First-principles data

KAgRbIrH6 (space group F-43m); PBEsol; calculated band gap 2.57 eV
Zr2PdAu3Al2 intermetallic (space group P3m1, trigonal); HISS; calculated band gap 0.00 eV
LiZrPtIn intermetallic (space group F-43m, cubic); r2SCAN; calculated band gap 1.27 eV
silver mercury gallium sulfide (AgHg2GaS4) (space group I-42m, tetragonal); HSE06; calculated band gap 1.19 eV
lanthanum manganese silicide (LaMn2Si2) (space group I4/mmm, tetragonal); HSE06; calculated band gap 0.00 eV
GaAlBP3 (space group Imm2, orthorhombic); HSE06; calculated band gap 1.57 eV
Ca4SOF4 (space group C2/m); HSE06; calculated band gap 5.48 eV
two-layer pseudowollastonite (monocalcium silicate) (space group C2/c, monoclinic), +2% equibiaxial strain in (001), other strain components zero; revPBE0; calculated band gap 7.32 eV
MgIn intermetallic (space group P4/mmm, tetragonal); HSE06; calculated band gap 0.00 eV
AgCu2Sn intermetallic (space group I-4m2, tetragonal); r2SCAN+SOC; calculated band gap 0.00 eV
Ti3Ru intermetallic (space group Immm, orthorhombic); AM05; calculated band gap 0.00 eV
Y6Ge3Se2S (space group C2/m), +1.5% biaxial strain in the (001) plane; HSE06; calculated band gap 0.00 eV
GaAlSe3 (space group Cc), on the lattice of GaAlS3; ωB97X; calculated band gap 6.78 eV
Ba5Sb2OTe (space group P4/mmm, tetragonal), fixed Ba5Sb2OSe cell; DD-RSH-CAM; calculated band gap 1.19 eV
In5NP3As (space group R3m); r2SCAN; calculated band gap 0.00 eV
barium silver fluoride (BaAg2F8) (space group I422, tetragonal); HSE06; calculated band gap 3.81 eV
Ag2LaZn3 intermetallic (space group P6/mmm, hexagonal); M06-SX; calculated band gap 0.00 eV
gallium bismuth oxide (GaBiO4) (space group Cmmm, orthorhombic); PBEsol+D3(BJ); calculated band gap 0.00 eV
CdI2-type hafnium(IV) sulfide; GW (G₀W₀@HSE06); calculated band gap 2.15 eV; vs expt.: band gap = 1.96 eV (indirect)
magnesium cadmium oxide (Mg2CdO3) (space group Immm, orthorhombic); DD-RSH-CAM; calculated band gap 4.72 eV
zinc-blende SiGe (space group F-43m); PBEsol; calculated band gap 0.46 eV; vs expt.: Si0.5Ge0.5 (alloy, amorphous): optical gap = 1.43 eV (film, hydrogenated a-Si,Ge:H, about 50 at.% Ge, magnetron sputtered, Tauc plot)
thortveitite-type In2Ge2O7 (space group C2/m), +0.5% biaxial strain in the (001) plane; r2SCAN0; calculated band gap 4.96 eV; vs expt.: unstrained In2Ge2O7 (C2/m): band gap = 4.43 eV
Ni3AuSn2 (space group P-3m1); PBEsol; calculated band gap 0.00 eV
orthorhombic strontium zirconium trioxide (space group Pnma, orthorhombic); optB88-vdW; calculated band gap 3.81 eV
ordered BeSn0.5Si0.5As2 (space group I-4, tetragonal); HSE06; calculated band gap 1.31 eV
2H-tungsten(IV) selenide (space group P63/mmc, hexagonal), +1% uniaxial strain parallel to [11-20]; HSE06+D3(BJ); calculated band gap 1.47 eV; vs expt.: unstrained WSe2 (2H, P63/mmc): band gap = 1.2 eV
ST12 elemental silicon; HSE06; calculated band gap 1.74 eV; vs expt.: Si (Fd-3m): band gap = 1.11 eV (300 K)
SrZnAsI (space group R-3m, rhombohedral); r2SCAN+rVV10; calculated band gap 0.75 eV
Al3BP4 (space group R3m, rhombohedral), fixed Al3BAs4 cell; TASK; calculated band gap 1.44 eV
MgTaAu2 intermetallic (space group I4/mmm, tetragonal); r2SCAN+SOC; calculated band gap 0.00 eV
AgAlSe2 (silver aluminium diselenide) (space group P3m1, trigonal), +1.5% uniaxial strain parallel to [1-100]; evGW0@r2SCAN; calculated band gap 2.07 eV; vs expt.: unstrained AgAlSe2 (I-42d): band gap = 2.55 eV
Rb2KTeH (space group P4/mmm, tetragonal); DD-PBE0; calculated band gap 4.14 eV